- Ga5AlN5P (P3m1): DFT (PBEsol) DOS within ~0.4 eV of E_F 0.050 states/eV per atom
- Pd3Co3Sn2 (R-3m): DFT (PBE) formation energy from the elements -0.10 eV atom⁻¹
- theta-Al2O3 (C2/m), +1% biaxial strain in the (001) plane: PET-OMAD-S+D3(BJ) (machine-learned potential) softest optical mode frequency at q = 0 (negative if unstable) 191.8 cm^-1
- CaY2CrO6 (R-3), -3% biaxial strain in the (0001) plane: DFT (PBEsol) lattice constant a 5.512 Å, c-axis length 13.60 Å, density 5.093 g/cm^3, mean nearest-neighbour (NN) spacing 1.983 Å, min. Cr–1NN distance 1.897 Å, longest Cr bond length in the first coordination shell 1.897 Å
- rutile TiO2, (001)-plane biaxial strain: +2.4%: HSE03 calculated min. direct gap 3.119 eV; vs measured: unstrained TiO2 (rutile, P42/mnm): smallest direct gap 3.2 eV
- W2Ti2SeSTe6 (Pm), +1.5% biaxial strain in the (001) plane, other dimensions held: optB88-vdW DOS within ~0.4 eV of E_F 0.387 states/eV per atom, energy difference ΔE with respect to the unstrained lattice 5.053 meV/atom, ⟨σ_∥⟩ (tension positive) 2.024 GPa
- LaLuAl2O6 (P4/mmm): DFT-LDA calculated min. direct gap 3.589 eV
- In2Ga2PSb3 (R3m): DFT (PBE) V/N 30.8 Å³ per atom
- Ba2N (R-3m): DFT (PBE) basal-plane ρλ 25.25 10⁻¹⁶ Ω m², ρλ figure of merit for c-axis transport 126.9 10⁻¹⁶ Ω m²
- MgIn (P4/mmm), (110)-plane biaxial strain: -2%: PET-OMat-S (machine-learned potential) (remark: doubtful: it relaxed to a cell whose proportions differ from the given one's by over 8%) V/N 23.0 Å³ per atom; vs measured: unstrained MgIn (P4/mmm): volume 23.03 Å³/atom (diffraction)
- CoNi3Si4 (Pm): PET-MAD-S 1.6 (machine-learned potential) V/N 11.8 Å³ per atom
- Y2Al3BN6 (P3m1): DFT (PBE) V/N 12.3 Å³ per atom
- CuAlW2O8 (C2/c): DFT (PBE) (remark: doubtful: it includes the strain energy of another functional's geometry) formation energy from the elements -2.10 eV atom⁻¹
- cubic perovskite SrNbO3 (Pm-3m), under uniaxial strain of +2% in the [001] direction, other dimensions fixed: revTPSS calculated bandgap 0.00 eV
- HfSiO4 (P21/m): DFT (PBE) calculated min. direct gap 4.762 eV
- SrSc2B2O7 (R32): r²SCAN+rVV10 formation energy from the elements -3.21 eV atom⁻¹